Computed values

formula	space group	case	theory	remark	result	expt.
OsPtSi	Pnma, No. 62	-	DFT (r2SCAN)	-	formation energy -0.33 eV per atom	-
cubic spinel CdIn2O4	-	-	r²SCAN+rVV10	-	atomic volume 13.8 Å^3/atom	volume = 13.75 Å³/atom (diffraction)
Pb2MgWO6	Fm-3m, No. 225	-	DFT (r2SCAN)	-	shear modulus 72 GPa; elastic modulus 185 GPa	-
KSrLaF6	Imm2	-	DFT (r2SCAN)	-	formation energy -4.08 eV per atom	-
BaPd2Ag	R-3m, No. 166	-	DFT (r2SCAN)	-	ρ 8.92 g/cm³; energy relative to competing phases 3 meV atom⁻¹; cohesive energy per atom 3.76 eV per atom; N(E_F) 0.30 per eV per atom	-
Na4CaMoO6	Fddd, No. 70	-	DFT (r2SCAN)	-	ρ 3.74 g/cm³; energy relative to competing phases 24 meV atom⁻¹; cohesive energy per atom 4.65 eV per atom	-
LiY2BCl2	P-3m1, No. 164	-	DFT (r2SCAN)	-	ρ 3.63 g/cm³; energy relative to competing phases 63 meV atom⁻¹; cohesive energy per atom 4.53 eV per atom; N(E_F) 0.17 per eV per atom	-
NpPo2	P4/nmm, No. 129	-	DFT (r2SCAN)	-	calculated E_gap 0.00 eV	-
MoS2, doped with 10^20.67 cm⁻³ Nb, grown at 1100 °C with anion share 0.9	-	-	r²SCAN	an upper limit	log10 of the compensating charge density in cm⁻³ 12	-
Cu3TaTe4	P-43m, No. 215	-	HSE06+D3	-	calculated E_g^dir 2.22 eV; ρ 7.45 g/cm³; energy relative to competing phases -9 meV atom⁻¹	-
BeGa2I4	P21, No. 4	-	DFT (r2SCAN)	-	calculated E_g^dir 2.88 eV	-
ZrIrSn	P-62m, No. 189	-	DFT (r2SCAN)	-	atomic volume 19.3 Å^3/atom	volume = 18.88 Å³/atom (diffraction)
Cd2PCl2	C2/m, No. 12	no spin	DFT (r2SCAN)	-	formation energy -0.89 eV per atom	-
Pb2Cd(BO3)2	R-3	-	vdW-DF3-opt2	-	ρ 6.36 g/cm³	-
40% ZnS-alloyed ZnSe grown at T = 875 °C and anion share 0.9 with doping levels of 10^16 cm⁻³ (Na) and 10^16 cm⁻³ (Be)	-	-	r²SCAN	-	log10 of the hole concentration in cm⁻³ 16.93; acceptor ionisation energy 0.105 eV; supersaturation in energy terms -0.739 eV	-
PbSiO4	Cmcm	-	r²SCAN+rVV10	-	magnetization M 0.00 μ_B/atom	-